Calculated properties

trigonal HfSn3S4Se4 [No. 156]
functional: rev-vdW-DF2
calculated lowest direct bandgap: 0.432 eV

cubic Li4Cl3Br [No. 221], +2.4% biaxial strain in the (001) plane
functional: HSE06
calculated Eg: 7.1 eV

Ta3Nb2W [Cmmm]
functional: LDA
electronic density of states near the Fermi level (within about 0.4 eV): 1.190 states/eV per atom

cubic nickel tantalum fluoride NiTaF6 [No. 225]
functional: r2SCAN
remark: doubtful: the run may have ended in a false, metastable or unconverged electronic or spin state
wavenumber of the lowest-lying optical phonon at the Brillouin zone centre (negative if imaginary): -1010 cm^-1

rhombohedral sodium magnesium mercury fluoride Na2MgHgF6 [No. 146]
functional: PBEsol
V/N: 13 Å³ per atom

tetragonal intermetallic Ta5Pt2 [No. 139]
functional: SevenNet-0 (machine-learned potential)
ΔHf: -0.3 eV per atom

tetragonal magnesium telluride MgTe [No. 136], at 1 GPa
functional: optB88-vdW
V/N: 35 Å³ per atom
measured: MgTe (P63mc) at ambient pressure: volume 32.42 Å³/atom (diffraction)

monoclinic AgIn2NiBiSb [No. 5], at 8 GPa
functional: r2SCAN
longest center-to-vertex distance in the In coordination polyhedron: 3.670 Å
change in cell volume: -8.584 %